| Compound | Symmetry | expt. | Functional | Result |
|---|---|---|---|---|
| Bi2IrTe5 | P-3 | - | r2SCAN+rVV10 | density 7.78 g/cm³; energy above competing phases 83 meV/atom; cohesive energy 3.36 eV/atom; states at Fermi level 0.38 per eV per atom |
| Zr3Mo2Co2Si2 | P21/m | - | r²SCAN | volume 15.7 Å³ per atom |
| Cu2FeSc2RhO7 | R3m | - | r2SCAN+U | gain of the lowest order found, collinear or not, over the try's own 20.2 meV per magnetic atom; gain of a non-collinear order with the crystal held 23.3 meV per magnetic atom; angle between the nearest spins that lie on no one line 120 °; gain of a non-collinear order over the lowest collinear one 20.2 meV per magnetic atom; gain of a non-coplanar order over the lowest flat or collinear one 0.0 meV per magnetic atom; lead of the lowest order, collinear or not, over parallel spins 280 meV per magnetic atom |
| B7Se3 | C2/m | - | HSE06 | calculated least direct gap 0.61 eV; calculated band gap with spin-orbit coupling 0.50 eV |
| Co2Te3 | C2/m | - | r2SCAN+rVV10 | formation energy -0.13 eV per atom |
| NaZnAl2N3 | Pbca | - | r²SCAN | volume 11.5 Å³ per atom |
| SrZnBeN2 | Fmmm | - | HSE06 | calculated least direct gap 2.73 eV |
| Zn2Al2PN5 | P21 | - | r2SCAN+rVV10 | volume 10.4 Å³ per atom |
| Tb2CdGe2 | P4/mbm | - | r²SCAN | volume 22.4 Å³ per atom |
| AcMnN2 | Pmmn | - | r²SCAN | density 8.84 g/cm³; energy above competing phases 26 meV/atom; cohesive energy 5.10 eV/atom; states at Fermi level 0.05 per eV per atom |
| Sr-åkermanite (Sr2MgSi2O7) | P-421m | bulk modulus 107 GPa (high-pressure synchrotron X-ray diffraction) | r²SCAN | bulk modulus 95 GPa |
| CoNi2Be3 | P63/mmc | - | r²SCAN | density 6.28 g/cm³; cohesive energy 4.43 eV/atom; states at Fermi level 0.40 per eV per atom |
| Y2Pt3Ge3 | Im-3m | - | r²SCAN | magnetic moment 0.00 μB per atom |
| Cu2CSe3 | C2 | - | r2SCAN+rVV10 | formation energy -0.04 eV per atom |
| Au2IrWSe6 | P63/mcm | - | r2SCAN+rVV10 | volume 23.0 Å³ per atom |
| Sr4NiO5 | P4/m | - | r2SCAN+U | density 5.32 g/cm³; energy above competing phases 44 meV/atom |